Computed values

Q: What does HSE06 hybrid DFT give for Hf2NbAlC4 (Pmmm, No. 47) (same cell size and shape as Hf2ZrAlC4)?
A: The DOS near EF (about ±0.2 eV) is 0.102 states/eV per atom.

Task: estimate the BEEF-vdW result for LiO8 (C2/m).
Answer: DOS near EF (about ±0.2 eV) 0.442 states/eV per atom

Task: estimate the mBEEF result for ordered W0.5Mo1.5Nb (Cmmm, No. 65).
Answer: DOS near EF (about ±0.2 eV) 0.499 states/eV per atom

Task: estimate the SCAN result for RhCu3 (Pmmm).
Answer: DOS near EF (about ±0.2 eV) 0.859 states/eV per atom and average vF 3.412 10⁵ m/s

Q: What does r2SCAN+SOC give for CdY3C (Pm-3m, No. 221) (remark: doubtful: the average over energy may be far from the value at the Fermi level itself, and can even change the other way)?
A: The DOS near EF (about ±0.2 eV) is 1.304 states/eV per atom.

Task: estimate the r2SCAN meta-GGA result for LuNi2B2C (lutetium nickel borocarbide) (I4/mmm, No. 139).
Answer: DOS near EF (about ±0.2 eV) 0.502 states/eV per atom, ħω_p (directional average) 4.801 eV, intraband plasma energy for polarisation parallel to the basal plane 4.833 eV, unscreened plasma frequency along c 4.737 eV, direction-averaged ρλ 9.586 10⁻¹⁶ Ω m² and in-plane ρλ product 9.747 10⁻¹⁶ Ω m²
In experiments on it, the plasma energy is 4 eV (single crystal) and the plasma energy is 3.3 eV (in the basal plane, at room temperature, by infrared reflectance, on a single crystal).

Task: estimate the HSE06 hybrid DFT result for WMoN (Imma, No. 74).
Answer: DOS near EF (about ±0.2 eV) 0.385 states/eV per atom

Q: What does HISS give for IrZn6 (Fm-3m, No. 225)?
A: The DOS near EF (about ±0.2 eV) is 0.210 states/eV per atom.

Task: estimate the HSE06 hybrid DFT result for Mg2GaSi (Amm2, No. 38).
Answer: DOS near EF (about ±0.2 eV) 0.158 states/eV per atom and average vF 10.32 10⁵ m/s

Q: What does r2SCAN meta-GGA give for ordered Sn0.5Ge3.5C (I-4m2, No. 119) (-1% (100) biaxial strain) (remark: doubtful)?
A: The DOS near EF (about ±0.2 eV) is 0.150 states/eV per atom.

Task: estimate the optB86b-vdW result for BaWAs3 (C2/m).
Answer: DOS near EF (about ±0.2 eV) 0.410 states/eV per atom

Q: What does optB88-vdW give for V5Au (Cmmm, No. 65)?
A: The DOS near EF (about ±0.2 eV) is 0.962 states/eV per atom.

Task: estimate the vdW-DF-cx result for karelianite (vanadium sesquioxide) (-3% (10-10) biaxial strain).
Answer: DOS near EF (about ±0.2 eV) 0.419 states/eV per atom, spin polarization ratio near the Fermi energy 40.26 % and largest atomic spin magnetic moment 0.947 Bohr magnetons
Experiment gives unstrained V2O3 (R-3c) an ordered moment of 1.2 μB (for V).

Q: What does DFT-LDA give for C15 NbCr2 (Fd-3m) (+1.5% biaxial strain in the (001) plane)?
A: The DOS near EF (about ±0.2 eV) is 1.173 states/eV per atom, the E_strain is 4.409 meV per atom and the mean in-plane stress σ∥ (positive = tensile) is 3.591 GPa.

Task: estimate the HSE06 hybrid DFT result for Ta2Si3C4Ge (I-4m2, No. 119) (remark: doubtful).
Answer: DOS near EF (about ±0.2 eV) 0.393 states/eV per atom

Q: What does r2SCAN+rVV10 give for Ba2TiTaO6 (Fm-3m, No. 225)?
A: The DOS near EF (about ±0.2 eV) is 0.229 states/eV per atom.

Task: estimate the MN15-L result for inverse perovskite La3InO (+2.25% [110] uniaxial strain, lateral dimensions fixed).
Answer: DOS near EF (about ±0.2 eV) 0.585 states/eV per atom

Q: What does r2SCAN meta-GGA give for W3Mn (Cmmm, No. 65)?
A: The DOS near EF (about ±0.2 eV) is 0.620 states/eV per atom, the average vF is 4.709 10⁵ m/s, the spin polarization ratio near the Fermi energy is -2.83 % and the largest atomic spin magnetic moment is 2.916 Bohr magnetons.

Task: estimate the GGA-PBEsol result for SrLiO2 (P4/mmm, No. 123) (same cell size and shape as SrAgO2).
Answer: DOS near EF (about ±0.2 eV) 1.208 states/eV per atom, average vF 1.814 10⁵ m/s, ħω_p (directional average) 3.198 eV, intraband plasma energy for polarisation parallel to the basal plane 3.801 eV, direction-averaged ρλ 10.77 10⁻¹⁶ Ω m² and in-plane ρλ product 7.916 10⁻¹⁶ Ω m²

Q: What does r2SCAN+SOC give for Zn2Ag2Al (I4/mmm)?
A: The DOS near EF (about ±0.2 eV) is 0.270 states/eV per atom.

Q: What does r2SCAN+SOC give for Pb2GeSn (P3m1) (-0.8% biaxial strain in the (0001) plane)?
A: The DOS near EF (about ±0.2 eV) is 0.162 states/eV per atom.

Task: estimate the HSE06 hybrid DFT result for PdGaSn (F-43m, No. 216).
Answer: DOS near EF (about ±0.2 eV) 0.290 states/eV per atom, average vF 12.10 10⁵ m/s, Hill-averaged shear modulus GH 24.47 GPa, modulus of elasticity (Hill average) 67.38 GPa, C11 118.4 GPa and C12 77.51 GPa

Q: What does HSE06 hybrid DFT give for CaPdPtGa2 (I-4m2, No. 119)?
A: The DOS near EF (about ±0.2 eV) is 0.392 states/eV per atom.

Q: What does GGA-PBEsol give for WRu3 (P6_3/mmc, No. 194)?
A: The DOS near EF (about ±0.2 eV) is 1.034 states/eV per atom.